| compound | space group | system | theory | result | expt. |
|---|---|---|---|---|---|
| SrCu2ZnO4 | P4/mmm | - | DFT-r2SCAN | mean atomic volume 13 Å^3/atom | - |
| triclinic Si$_{7}$O$_{2}$N$_{7}$H$_{3}$ | P1 | - | DFT-r2SCAN | high-frequency dielectric constant ε$_{∞}$ (r2SCAN) 2.97 | - |
| rhombohedral Ba$_{3}$Sn$_{2}$O$_{4}$Te$_{3}$ | R3m | - | r2SCAN+rVV10 | net spin moment 0.0 μB per atom | - |
| monoclinic ZrNbTe$_{4}$ | P2/m | - | r2SCAN+D4 | E$_{form}$ -0.8 eV atom⁻¹ | - |
| cubic LiPtAl$_{2}$ | Fm$\bar{3}$m | compare: mixture | LDA against the same mixture | LDA energy relative to the mixture of competing phases -28 meV per atom | - |
| tetragonal Th$_{2}$SnN$_{2}$Br | P4/nmm | spin-restricted | DFT-r2SCAN | E$_{form}$ -1.8 eV atom⁻¹ | - |
| rhombohedral PbTa$_{2}$O$_{6}$ | R$\bar{3}$m | - | DFT-r2SCAN | mean atomic volume 14 Å^3/atom | - |
| monoclinic Cs$_{2}$RbSrBr$_{5}$ | P2$_{1}$/m | - | DFT-r2SCAN | mean atomic volume 41 Å^3/atom | - |
| rhombohedral KCa$_{3}$OsO$_{6}$ | R$\bar{3}$c | - | r2SCAN with spin-orbit coupling, self-consistent | K (self-consistent r2SCAN+SOC) 12.55 MJ/m³; magnetocrystalline anisotropy energy (MAE) per magnetic atom from self-consistent r²SCAN calculations 11.482 meV | - |
| orthorhombic LaF$_{3}$ | Pnma | - | DFT-r2SCAN | mean atomic volume 14 Å^3/atom | LaF3 (P-3c1): volume 13.74 Å³/atom (diffraction) |
| orthorhombic ThIr$_{2}$B$_{2}$ | Fddd | - | DFT-r2SCAN | mean atomic volume 15 Å^3/atom | - |
| hexagonal Ta$_{3}$Fe$_{3}$BP$_{2}$ | P$\bar{6}$2m | - | DFT-r2SCAN | E$_{form}$ -0.6 eV atom⁻¹ | - |
| hexagonal Li$_{8}$CoO$_{6}$ | P6$_{3}$cm | - | DFT-r2SCAN | density ρ 2.52 g/cm^3; energy above the lowest-energy combination of other phases 27 meV per atom; cohesive energy per atom 4.15 eV atom⁻¹ | - |
| triclinic Li$_{3}$Ga(BO$_{3}$)$_{2}$ | P$\bar{1}$ | - | DFT-HSE06 | calculated smallest valence-to-conduction band separation at the same k-point 6.35 eV | - |
| Li3SbS4 | I-42m | - | r2SCANh | net spin moment 0.0 μB per atom | - |
| Lu3O4Cl | Cmcm | - | DD-r2SCANH with spin-orbit coupling | calculated bandgap energy 6.9 eV | - |